When WV3C4 [Fmm2, No. 42] is calculated with PBEsol, the density of states within about 0.4 eV of the Fermi level is 0.810 states/eV per atom and the energy of mixing from VC and WC in the P-6m2 structure is 11.87 meV/atom.
We ran r2SCAN on a neutral V vacancy (next to 8 Pd and 4 V) in V3Pd5 [Cmmm] (32-atom cell, V-rich) (remark: doubtful: the cells may be in different spin or electronic states, so their differences needn't come from the stated change) and found that its formation energy is 0.4 eV.
We ran r2SCAN on Hf incorporated on the Sc sublattice in ScY2MgC [P4/mmm, No. 123] (1 in 6) and found that its lattice constant a is 5.044 Å, its lattice constant c is 4.515 Å, its mean distance from the doped site to its 2 nearest neighbours is 2.204 Å and its change in volume per atom is -0.272 %.
When Ca2NiWO6 [P21/c] is calculated with HLE16, the largest spin moment on one atom is 1.501 μB. Experimentally, it has an ordered moment of 1.94 μB (for Ni, 10 K, neutron powder diffraction).
When Zn incorporated on the W sublattice in Al5W [P6322, No. 182] (1 in 8) is calculated with r2SCAN (remark: doubtful), the substitution energy is 2.4 eV.
We ran PBEsol on PtY2Si [Amm2, No. 38] and found that its volume is 22 Å³ per atom.
We ran PBEsol+D3 on K3CdH5 [I4/mcm] and found that its volume is 18 Å³ per atom.
When a neutral interstitial B atom in Rh6MnCr [P-6m2, No. 187] (24-atom cell, from the pure elements) is calculated with r2SCAN, the formation energy is 0.6 eV.
When the Ag4Sr (100) surface [I4/mmm, No. 139] (8.6 Å film) is calculated with r2SCAN+SOC, the surface energy is 0.8 J/m².
We ran rVV10 on Cl incorporated on the O sublattice (1-fold site) in BaH5O3Br [P4/nmm, No. 129] (1 in 12) and found that its substitution energy is 3.2 eV.
When the (100) surface of Mg2V3O8 [C2/m] (4.9 Å film) is calculated with r2SCAN, the mean distance to the nearest neighbour is 1.875 Å, the distance between the film's outermost nuclei is 3.400 Å and the shortest distance between two atoms is 1.866 Å.
We ran PBEsol on the Cu2Pt2Co (10-11) surface [R-3m, No. 166] (9.2 Å film) and found that its magnetic moment is 0.5 μB per atom.
We ran PBEsol on AlGa2P2Sb [Cm, No. 8] and found that its lowest optical phonon at the zone centre (negative if imaginary) is 68.69 cm⁻¹.
We ran r2SCAN on the (100) surface of In3P2As [Pmn21] (8.4 Å film) and found that its electron affinity is 3.9 eV.
We ran HSE06 on H incorporated on the O sublattice (1-fold site) in Sn3PO4F3 [P1, No. 1] (1 in 12) and found that its substitution energy is 5.0 eV.
When S incorporated on the O sublattice in La5B2N4O2 [P-1, No. 2] (1 in 4) is calculated with r2SCAN, the substitution energy is 2.0 eV.
We ran PET-OMat-S (machine-learned potential) on Si incorporated on the Sb sublattice in V6GeSb [Pm-3, No. 200] (1 in 4) and found that its substitution energy is -1.2 eV.
When As substituting for Te (next to 1 Cd and 3 Hg) in Cd3Hg2SeTe4 [R3m] (1 in 16) is calculated with r2SCAN+D4 (remark: doubtful: the moment doesn't fit the electron count, so bands are partly filled on this k-mesh), the net spin moment of the cell is 0.555 μB and the largest spin moment on one atom is 0.056 μB.
We ran r2SCAN on Ge incorporated on the Cu sublattice in 3R-AlCuO2 (1 in 7) and found that its lattice constant a is 2.839 Å, its lattice constant c is 17.23 Å, its mean distance from the doped site to its 2 nearest neighbours is 2.053 Å and its change in volume per atom is 1.255 %.
We ran r2SCAN on Ni5V [C2/m, No. 12] and found that its mean distance from Ni to its 12 nearest neighbours is 2.476 Å.
We ran r2SCAN on AuHf4C2P [P-6m2, No. 187] and found that its density of states within about 0.2 eV of the Fermi level is 0.392 states/eV per atom.
When the InPtMg (100) surface [I4mm, No. 107] (15.6 Å film) is calculated with BEEF-vdW, the density of states within about 0.2 eV of the Fermi level is 0.276 states/eV per atom.
We ran r2SCAN on the (100) surface of LaCu2P2 [I4/mmm] (5.8 Å film) and found that its work function is 4.0 eV.
We ran HSE06+D3 on a 2D sheet of InAgP2Se6 [P-31c, No. 163] (1 layer) and found that its computed band gap is 1.9 eV.
We ran HISS+SOC on the AlAg2Ba (11-20) surface [R-3m, No. 166] (11.4 Å film) (remark: doubtful: it includes the strain energy of another functional's geometry) and found that its surface energy is 0.8 J/m².
When a neutral Hf vacancy (site 4 of 4) in Ti2ZrHf5N4 [P1, No. 1] (36-atom cell) is calculated with vdW-DF3-opt1, the density of states within about 0.4 eV of the Fermi level is 0.555 states/eV per atom.
We ran optB88-vdW on the CoTa8 (110) surface [I4/mmm, No. 139] (6.8 Å film) (remark: doubtful: it includes the strain energy of another functional's geometry) and found that its surface energy is 2.8 J/m².
When Ga3Fe4V [I4/mmm, No. 139] is calculated with PBEsol, the lattice constant a is 4.014 Å and the lattice constant c is 11.33 Å.
We ran HSE06+D3(BJ) on Zn incorporated on the Ga sublattice (site 1 of 3) in Ga3InS4 [R3m, No. 160] (1 in 12) and found that its computed widest gap near the Fermi level is 1.704 eV and its computed gap between filled and empty levels is 0.000 eV.
We ran r2SCAN on Sr incorporated on the La sublattice in BiLa3O6 [R-3, No. 148] (1 in 12) and found that its substitution energy is 2.6 eV.
We ran MACE-MPA-0 (machine-learned potential) on CoSc2Si2 [C2/m, No. 12] and found that its formation energy is -0.8 eV per atom.
We ran PBEsol on Li incorporated on the Co sublattice in AlCo2Si2 [P-3m1, No. 164] (1 in 12) and found that its density of states within about 0.4 eV of the Fermi level is 0.287 states/eV per atom.